Task: estimate the DFT-LDA result for MnNiP (space group P-62m) (-1.5% biaxial strain in the (0001) plane).
Answer: lattice parameter along the a axis 5.637 Å, lattice constant c 3.431 Å, ρ_calc 7.629 g/cm3, average nearest-neighbor distance ⟨dNN⟩ 2.189 Å, min. Mn–1NN distance 2.266 Å and distance from Mn to its farthest first-shell neighbor 2.624 Å

Q: What does DFT (PBEsol) give for CsBaBr3 (space group Pnma)?
A: The enthalpy of formation is -2.20 eV/atom.

Q: What does PW91 give for Cu2Al3 (space group Immm) (+1.6% strain along the [100] axis, no transverse cell relaxation)?
A: The N(E) within ~0.2 eV of EF is 0.349 states/eV per atom.

Task: estimate the DFT (PBEsol) result for Pd2InAl3 (space group Fmm2) (under biaxial strain of -1% in the (100) plane) (remark: doubtful).
Answer: strain energy Es 1.497 meV per atom

Q: What does DFT-LDA give for rock-salt SnTe (space group Fm-3m)?
A: The volume per atom is 30.3 Å³ per atom.
Measurements on it find a volume of 31.45 Å³/atom (diffraction).

Task: estimate the DFT (PBEsol) result for AlTa2C3 (space group Cmcm).
Answer: enthalpy of formation -0.36 eV/atom

Q: What does PET-OMAD-S (machine-learned potential) give for 8H-SiC (under biaxial strain of +1.6% in the (10-10) plane)?
A: The strain energy Es is 8.247 meV per atom and the half-trace of the in-plane stress tensor (compression negative) is 7.835 GPa.

Task: estimate the SevenNet-l3i5+D3(BJ) (machine-learned potential) result for GaAlN2 (space group Pmn21).
Answer: volume per atom 10.9 Å³ per atom

Task: estimate the rigid-ion Morse (force field) result for low quartz (SiO2).
Answer: volume per atom 12.7 Å³ per atom
Measurements on SiO2 (P3121) find a volume of 12.54 Å³/atom (diffraction).

Q: What does DFT (PBEsol) give for PtPdGeSi (space group Pm)?
A: The volume per atom is 15.4 Å³ per atom.

Q: What does LAK give for BiCu2InO4 (space group P2/m)?
A: The electron band mass is 0.59 mₑ.

Q: What does DFT-LDA give for gamma-Si3N4 (external pressure of 4 GPa)?
A: The theoretical energy gap is 3.36 eV.
Measurements on Si3N4 (Fd-3m) at ambient pressure find a band gap of 5.05 eV.

Q: What does PBE+D3(BJ) give for InGaAsSb (space group R3m) (under biaxial strain of +1.2% in the (0001) plane)?
A: The N(E) within ~0.2 eV of EF is 0.107 states/eV per atom, the strain energy Es is 2.356 meV per atom and the half-trace of the in-plane stress tensor (compression negative) is 1.094 GPa.

Task: estimate the DFT (PBEsol) result for Ga5InSb6 (space group P3m1).
Answer: enthalpy of formation -0.10 eV/atom

Q: What does DFT (PBE) give for GeSi2N4 (space group Cc) (+0.5% uniaxial strain along [010]) (remark: doubtful)?
A: The harmonic average of the effective mass of holes over crystal directions is 1.367 mₑ.

Q: What does PBE+SOC give for PbSiCSn (space group Pmm2) (at the lattice parameters of GeSiCSn)?
A: The N(E) within ~0.2 eV of EF is 0.255 states/eV per atom and the average band velocity magnitude at EF is 8.478 10⁵ m/s.